Calculated properties

At the SevenNet-0 (machine-learned potential) level, germanium nitride in I-43d shows a V/N of 11.6 Å³/atom.
At the PET-OMat-S (machine-learned potential) level, LiCo3Fe3Ge4 in R3m shows a V/N of 12.6 Å³/atom.
At the DFT-PBEsol level, ordered Ga0.4Sc0.6N in C2/m shows a V/N of 10.6 Å³/atom.
According to DFT-PBEsol, the W-Au compound WAu in Pm-3m has a V/N of 16.4 Å³/atom.
Experimentally, AlF3 (R-3c) has a volume of 10.92 Å³/atom (diffraction). At the DFT-PBE level, α-aluminium fluoride shows a V/N of 11.6 Å³/atom.
In experiments on FeAlF5 (Immm), the volume is 11.71 Å³/atom (diffraction). At the DFT-PBEsol level, FeAlF5 (iron aluminum fluoride) in Immm shows a V/N of 11.8 Å³/atom.
According to MEAM (force field), the Co-Cu compound CoCu in P-3m1 has a V/N of 11.5 Å³/atom.
According to SevenNet-l3i5 (machine-learned potential), GeHfO8SiSn in Pmmm has a V/N of 10.9 Å³/atom.
According to DFT-PBE, AlBN2 in P-4m2 has a V/N of 8.2 Å³/atom.
At the DFT-PBE level, O5SiZn3 in P4/nmm shows a V/N of 11.0 Å³/atom.
According to PET-OMat-S (machine-learned potential), ordered GaSb0.75P0.25 in P-43m has a V/N of 27.6 Å³/atom.
Experiment gives MnNi2Sn (Fm-3m) a volume of 13.91 Å³/atom (diffraction). At the SevenNet-0 (machine-learned potential) level, Heusler MnNi2Sn in Fm-3m shows a V/N of 13.8 Å³/atom.